{"compound": "PtSrO3", "space_group": "Pnma", "method": "HSE06", "computed bandgap [eV]": 3.62}
{"compound": "Te3SO12", "space_group": "P-1", "method": "HSE06", "computed bandgap [eV]": 2.09}
{"compound": "CuErO2", "space_group": "R-3m", "method": "HSE06", "remark": "4f levels left out", "computed bandgap [eV]": 3.94}
{"compound": "Cu2ZnSiTe2S2", "space_group": "C2", "method": "HSE06 with spin-orbit coupling", "computed bandgap [eV]": 1.70}
{"compound": "BiY2Na2Te2", "space_group": "P-3m1", "method": "r2SCAN+rVV10", "computed bandgap [eV]": 0.00}
{"compound": "Bi2S3", "space_group": "P6_3mc", "method": "HSE06", "computed bandgap [eV]": 1.23, "lab value": "Bi2S3 (orthorhombic, Pnma): band gap = 1.3 eV"}
{"compound": "HfMg2S4", "space_group": "Cmmm", "method": "HSE06", "computed bandgap [eV]": 2.42}
{"compound": "Rh2S3O12", "space_group": "R-3", "method": "r2SCAN", "computed bandgap [eV]": 1.98}
{"compound": "ordered Rb2Se0.5S2.5", "space_group": "Pmc2_1", "method": "HSE06", "computed bandgap [eV]": 2.23}
{"compound": "SnI2", "space_group": "P-3m1", "method": "DD-r2SCANH with spin-orbit coupling", "computed bandgap [eV]": 2.49, "lab value": "SnI2 (C2/m): band gap = 2.4 eV"}
{"compound": "CaSrSiO4", "space_group": "P2_1/c", "method": "HSE06", "computed bandgap [eV]": 6.51}
{"compound": "PbBi6O20P4", "space_group": "P-1", "method": "HSE06", "computed bandgap [eV]": 4.77}
{"compound": "Ni7Mo3Ta2P11S2", "space_group": "P3m1", "method": "r2SCAN", "computed bandgap [eV]": 0.00}
{"compound": "CsScSe2", "space_group": "P63/mmc", "method": "r2SCAN+rVV10", "computed bandgap [eV]": 1.68}
{"compound": "HgDy6Si2", "space_group": "Immm", "method": "r2SCAN+rVV10", "remark": "4f levels left out", "computed bandgap [eV]": 0.00}
{"compound": "NaTaW3O12", "space_group": "C2/c", "method": "HSE06", "computed bandgap [eV]": 4.61}
{"compound": "K5Bi5Te4S6", "space_group": "P-1", "method": "HSE06", "computed bandgap [eV]": 1.60}
{"compound": "WCu2Te4", "space_group": "I-42m", "method": "HSE06", "computed bandgap [eV]": 1.11}
{"compound": "V2Mg2O7", "space_group": "P-1", "method": "HSE06", "computed bandgap [eV]": 4.32}
{"compound": "HgSb2O6", "space_group": "P-31m", "method": "r2SCAN+rVV10", "computed bandgap [eV]": 1.12}
{"compound": "Ga2CaSe2S2", "space_group": "Cccm", "method": "r2SCANh", "computed bandgap [eV]": 3.15}
{"compound": "Y2O4", "space_group": "C2/m", "method": "HSE06", "computed bandgap [eV]": 5.80}
{"compound": "TiCu2BaS4", "space_group": "Ama2", "method": "HSE06", "computed bandgap [eV]": 2.37}
{"compound": "Cs6Sb2Se7", "space_group": "P2_1", "method": "HSE06+D3", "computed bandgap [eV]": 2.08}